First-principles data

Compound	Space group	System	Theory	Remark	Result	measured
CuZrF₆	P3̄	-	HSE06+D3(BJ)	-	maximum local spin moment 0.859 μB	-
CdSr₂MnO₅	Immm	-	PBEsol+SOC	not the ground state	maximum local spin moment 2.598 μB; largest magnitude of the atomic orbital moment μ_L 0.024 μB	-
CaIrO3-type Mn₂O₃	-	-	MS0	-	maximum local spin moment 4.462 μB	Mn2O3 (Pbca): ordered moment = 4.2 μB (for Mn, 2 K, neutron powder diffraction)
Ba2GdSbO6	Fm-3m	-	DFT-LDA	-	maximum local spin moment 6.867 μB	-
Sr₂CuCrO₃S	Pmmn	magnetic configuration: parallel	HSE	-	maximum local spin moment 2.766 μB	-
Rb₂PuO₂Cl₄	C2/m	-	HSE	-	maximum local spin moment 2.252 μB	-
KCdCrBr₆	P312	(0001)-plane biaxial strain: +0.5%	DFT-LDA	-	maximum local spin moment 2.742 μB	-
Mo₂VSe₂Te₄	P3m1	(0001)-plane biaxial strain: +2%	DFT-LDA	-	maximum local spin moment 0.663 μB	-
TiMoVO₆	P3̄1c	in the unit cell of TiMoTaO₆	HSE	-	maximum local spin moment 1.804 μB	-
Cr2S2ClI	Pmm2	-	r²SCAN+SOC	-	maximum local spin moment 3.076 μB; largest magnitude of the atomic orbital moment μ_L 0.021 μB	-
SrCuCrS₃	P2₁/m	AFM ↑↑↓↓	WC	-	maximum local spin moment 2.533 μB; relative energy (ferromagnetic start = 0) 38.83 meV per Cr atom	-
Cu3RuF7	Cm	-	HSE	-	maximum local spin moment 0.717 μB	-
LaRuSbO₆	P312	-	vdW-DF-cx	-	maximum local spin moment 1.406 μB	-
K₂NiPbO₄	P2/m	opposite spins on successive (100) layers	HISS	-	maximum local spin moment 1.780 μB	-
SrBiFeNbO6	R3	-2.25% biaxial strain in the (0001) plane	GGA-PBEsol	-	maximum local spin moment 3.481 μB; E_strained − E_unstrained 9.381 meV/atom; average in-plane stress (σ_xx + σ_yy)/2 (tensile > 0) -5.212 GPa	-
beta-O	-	(0001)-plane biaxial strain: +1%	TM	-	maximum local spin moment 0.801 μB	-
Ta₂MnSe₄	C2/m	magnetic configuration: parallel	HSE	-	maximum local spin moment 4.359 μB	-
Bi2RuAlO6	R-3	+1.5% biaxial strain in the (0001) plane	HSEsol	-	maximum local spin moment 0.771 μB	-
AmOI	-	sheet	WC	-	maximum local spin moment 5.695 μB	-
stannite-type CuMn2InSe4	I-42m	+1% uniaxial strain along [110]	TASK	-	maximum local spin moment 4.434 μB	-
Ag₂Cr₂SnS₆	C2	-	GGA-PBEsol	-	maximum local spin moment 2.799 μB; relative energy vs. the C2/m ordering with 67% heteroatomic pairs -0.439 meV/atom	-
A-Dy₂O₃	-	in the unit cell of Pm₂O₃	HSE	-	maximum local spin moment 4.916 μB	-
InFeGaF₆	C2	magnetic moments in a 90° spiral	r²SCAN	-	maximum local spin moment 3.465 μB; energy referenced to the calculation started from parallel spins -0.04 meV per Fe atom	-
AgCoCl₃	Cmc2₁	-	TASK	-	maximum local spin moment 2.617 μB	-